Simulation summary

| compound | space group | case | functional | remark | result | lab value |
|---|---|---|---|---|---|---|
| Ga2Co2Lu | I4/mmm | - | HSE12 | - | density of states within about 0.2 eV of the Fermi level 0.337 states/eV per atom | - |
| AlIn3As2Sb2 | P-4m2 | - | r2SCAN+rVV10 | - | theoretical band gap 0.29 eV | - |
| Ag4NiPtSe4 | Cm | - | SevenNet-l3i5 (machine-learned potential) | without LO-TO splitting | highest zone-center phonon 250 cm-1 | - |
| Mo7Ta | Immm | - | HISS | - | density of states within about 0.2 eV of the Fermi level 0.365 states/eV per atom | - |
| Bi2SnZn | I-42d | - | PET-OMAD-S (machine-learned potential) | - | elastic constant C44 19.62 GPa; Poisson's ratio (Hill average) 0.338; longitudinal speed of sound in a polycrystal 2.813 km/s; transverse speed of sound in a polycrystal 1.392 km/s; elastic Debye temperature 143.6 K | - |
| SnMg3SeTe3 | R3m | - | MACE-MPA-0 (machine-learned potential) | - | shear modulus (Hill average) 23.02 GPa; Young's modulus (Hill average) 58.46 GPa; elastic constant C11 70.82 GPa; elastic constant C12 27.85 GPa; elastic constant C13 28.03 GPa; elastic constant C33 71.20 GPa | - |
| Cu2La2O5 | Pbam | under biaxial strain of -2.4% in the (001) plane | HSE06 | - | theoretical band gap 0.00 eV | - |
| AlRh4Nb | F-43m | - | HSE06 | - | volume 15.0 Å³/atom | - |
| ZrPt5Cu2 | I4/mmm | - | EAM (force field) | - | shear modulus (Hill average) 35.02 GPa; Young's modulus (Hill average) 98.67 GPa; elastic constant C11 225.9 GPa; elastic constant C12 155.1 GPa; elastic constant C13 170.0 GPa; elastic constant C33 188.4 GPa | - |
| Pt3TaSe8 | C2/m | uniaxial [001] strain of -0.8% | HSE06+D3(BJ) | - | volume 20.3 Å³/atom | - |
| Al3Ru4Mo | Cmmm | Cmmm site ordering, fraction of unlike pairs = 33% | PET-MAD-S 1.6 (machine-learned potential) | - | energy relative to the I4/mmm order 25.15 meV/atom | - |
| orthorhombic Cu3Ge | - | under biaxial strain of -1% in the (001) plane | LDA | - | density of states within about 0.2 eV of the Fermi level 0.271 states/eV per atom | - |
| cubic CuZrF6 | - | - | r2SCAN | - | spin polarisation near the Fermi level -100 %; largest spin moment on one atom 0.816 μB | - |
| SnMnMg | P4/nmm | alternating spin-up and spin-down (100) planes | r2SCAN | - | magnetic moment 0.00 μB/atom | - |
| Zr3GeO8 | I-42m | - | HSE06 | - | volume 10.9 Å³/atom | volume = 10.91 Å³/atom (diffraction) |
| FeRuSr2Se6 | C2/m | - | PBEsol | not the ground state | formation energy -0.74 eV/atom | - |
| InSe2 | P1 | - | PBEsol | - | Poisson's ratio (Hill average) 0.276; longitudinal speed of sound in a polycrystal 2.823 km/s; transverse speed of sound in a polycrystal 1.570 km/s; elastic Debye temperature 173.7 K | - |
| NbW4Mo5 | P4/mmm | +2% uniaxial strain along [001] | HSE06 | - | density of states within about 0.2 eV of the Fermi level 0.421 states/eV per atom | - |
| Ag2Ta2C | R-3m | - | BEEF-vdW | - | volume 16.0 Å³/atom | - |
| Pb4CdS3Se2 | I4/mmm | with the lattice vectors of MgPb4S3Se2 | r2SCAN+rVV10+SOC | - | theoretical band gap 0.56 eV | - |
| AlIn5N6 | P3m1 | - | r2SCAN | - | volume 14.8 Å³/atom | - |
| Si | C2/m | - | rSCAN | - | electron effective mass 0.29 m_e | Si (phase not stated): electron mass = 0.19 m_e (smallest effective mass) |
| AlInZn3S6 | R3 | - | HSE06 | - | theoretical band gap 3.15 eV | - |
| CdO | Fm-3m | +1% biaxial strain in the (110) plane | HSE06 | - | theoretical band gap 0.84 eV | unstrained CdO (Fm-3m): optical gap = 2.5 eV |
| BaLuCuTe3 | Cmcm | - | HSE06 | - | theoretical band gap 1.23 eV | - |
| Au5Mo | Cmmm | - | PBEsol | not the ground state | theoretical band gap 0.00 eV | - |
| V2Fe2O7 | C2/c | - | PBEsol | - | volume 13.2 Å³/atom | - |
| Ga2Cu3Ag3 | Pmmm | - | PET-OMat-S (machine-learned potential) | - | bulk modulus 99 GPa | - |
| RuScZr | Pmmm | - | LDA | - | density of states within about 0.4 eV of the Fermi level 0.864 states/eV per atom | - |
| PbTi5Si2 | I4/mcm | - | AM05 | doubtful: it includes the strain energy of another functional's geometry | formation energy -0.57 eV/atom | - |
| W3S2Se2Te2 | P3m1 | at 1.5 GPa | r2SCAN+rVV10 | - | electron effective mass 0.55 m_e | - |
| CaSe2O5 | C2/c | - | MACE-MPA-0+D3(BJ) (machine-learned potential) | - | shear modulus (Hill average) 17.72 GPa; Young's modulus (Hill average) 45.38 GPa; Poisson's ratio (Hill average) 0.280; longitudinal speed of sound in a polycrystal 4.021 km/s; transverse speed of sound in a polycrystal 2.222 km/s; elastic Debye temperature 292.0 K | - |